compound & space group & case & theory & remark & result & observed \\
\hline
Bi2SbGaTe6 & Cm & - & r²SCAN+rVV10 & doubtful & near-Fermi-level density of states (DOS, window half-width ≈ 0.2 eV) 0.100 states/eV per atom & - \\
vacancy-ordered double perovskite Rb2SnCl6 & - & - & DFT (PBEsol) & - & calculated smallest valence-to-conduction band gap at the same k-point 2.438 eV & optical gap = 4.42 eV (powder, diffuse reflectance) \\
ordered W0.5Mo0.5Te2 & - & 2D sheet, +1% equibiaxial in-plane strain & SevenNet-l3i5 (machine-learned potential) & - & strain energy per atom 1.714 meV per atom; mean in-plane 2D stress (positive = tensile) 0.718 N/m & - \\
Co4B3 & C2/c & - & PW91 & - & near-Fermi-level density of states (DOS, window half-width ≈ 0.4 eV) 0.958 states/eV per atom & - \\
As2 Ga1 I2 V1 & Cm & in the unit cell of AlVAs2I2 & PBE+D3(BJ) & - & average nearest-neighbor distance 2.573 Å; average first-shell bond length around the Ga site 2.504 Å & - \\
S1 Zr3 & P6_322 & - & DFT-LDA & - & mean atomic volume 21 Å3/atom & - \\
O6 Sn1 Sr1 Ti2 & R32 & - & r2SCAN meta-GGA & - & calculated energy gap 1.5 eV & - \\
Ir1 O6 Sr2 V1 & I4/m & (110) plane strained biaxially by +1% & r2SCAN meta-GGA & - & mean atomic volume 12 Å3/atom & - \\
InAlO3 & R32 & - & DFT-LDA & - & average electron effective mass 0.27 m₀ & - \\
orthorhombic Ag2SO4 & - & (100) plane strained biaxially by -2% & r2SCAN meta-GGA & - & mean atomic volume 14 Å3/atom & unstrained Ag2SO4 (Fddd): volume = 13.40 Å³/atom (diffraction) \\
Sn3Si5 & Amm2 & - & DFT (PBEsol) & - & mean atomic volume 25 Å3/atom & - \\
Rb2CuBiF6 & P4/mmm & - & PBE+D3 & doubtful: it includes the strain energy of another functional's geometry & formation enthalpy -2.3 eV per atom & - \\
Co7 Ge6 Hf4 & Im-3m & at 2.5 GPa & DFT (PBEsol) & - & mean atomic volume 13 Å3/atom & - \\
Cu2 Mn1 Se4 Sn1 & Pmm2 & - & DFT (PBEsol) & - & near-Fermi-level density of states (DOS, window half-width ≈ 0.4 eV) 0.313 states/eV per atom; spin polarization P close to the Fermi level 19.29 %; largest on-site spin moment 4.442 μ_B; E − E(I-42m ordering) 21.67 meV per atom & - \\
PbF2 & Fm-3m & -3% biaxial strain in the (111) plane & DFT (PBE) & - & calculated energy gap 4.4 eV & unstrained PbF2 (cubic, Fm-3m): band gap = 5.0 eV \\
ordered Mg0.5Cd0.25Zn0.25O & P4/mmm & (110) plane strained biaxially by -2% & DFT (PBEsol) & - & strain perpendicular to the (110) plane 1.625 % & - \\
H4 Mg1 Sr1 & P4/mmm & - & DFT (PBEsol) & - & near-Fermi-level density of states (DOS, window half-width ≈ 0.2 eV) 0.059 states/eV per atom & - \\
Co2 Fe5 Ni3 & P2/m & uniaxially strained by +2% along [010] & DFT-LDA & - & near-Fermi-level density of states (DOS, window half-width ≈ 0.2 eV) 0.888 states/eV per atom; spin polarization P close to the Fermi level -58.42 %; largest on-site spin moment 2.646 μ_B; strain energy per atom 2.650 meV per atom; σ_uniaxial (tensile > 0) 3.977 GPa & - \\
ordered Mg0.5Zn0.5O & P-4m2 & - & LDA+U & - & calculated energy gap 2.4 eV & Mg0.5Zn0.5O (alloy): band gap = 4.5 eV (film, metastable solid solution) \\
hexagonal Ni2Si & - & - & DFT-LDA & doubtful: it includes the strain energy of another functional's geometry & formation enthalpy -0.6 eV per atom & Ni2Si (Pnma): formation enthalpy = -140.7 kJ/mol (298 K) \\
Br1 O1 Sb1 & - & 2D sheet & DFT-LDA & - & electron affinity (EA) 5.5 eV & - \\
Fe6SnAs & P-6m2 & - & DFT (PBE) & - & near-Fermi-level density of states (DOS, window half-width ≈ 0.2 eV) 0.604 states/eV per atom; spin polarization P close to the Fermi level -11.26 %; largest on-site spin moment 2.425 μ_B & - \\
Co1 Fe2 Ni2 Pd3 & Amm2 & - & DFT (PBE) & - & calculated energy gap 0.0 eV & - \\
ordered In0.75Ga0.25Se & Cm & - & PBE+D3 & - & calculated smallest valence-to-conduction band gap at the same k-point 0.358 eV & - \\
D022 TaAl3 & I4/mmm & -1% uniaxial strain along [001] & vdW-DF-C09 & without LO-TO splitting & highest-frequency Γ mode without LO–TO splitting 365 cm-1 & - \\
Fe2 Ni1 Pt1 & Pmmm & - & DFT (PBEsol) & - & net magnetization 1.6 μB per atom & - \\
Fe2 Ga1 Ru1 & Fm-3m & - & SevenNet-l3i5 (machine-learned potential) & - & mean atomic volume 13 Å3/atom & - \\
Y3MnCo & Pnnm & - & DFT (PBE) & - & largest on-site spin moment 2.620 μ_B & - \\
Mo1 N6 Nb5 & Amm2 & uniaxially strained by +1% along [010] & PET-OMAD-S (machine-learned potential) & - & strain energy per atom 1.276 meV per atom; σ_uniaxial (tensile > 0) 3.851 GPa & - \\
Cd1 O2 Sn1 & Cm & - & rev-vdW-DF2 & - & smallest first-neighbour distance of tin 2.172 Å; longest Sn bond length in the first coordination shell 2.697 Å & - \\
Ge1 Hf1 Si1 & C2/c & - & PET-OMat-S (machine-learned potential) & - & VRH shear modulus G 83.67 GPa; Young's modulus E in the Hill approximation 205.0 GPa & - \\
In2 Nb1 Ni9 & P4/mmm & - & DFT (PBEsol) & - & formation enthalpy -0.2 eV per atom & - \\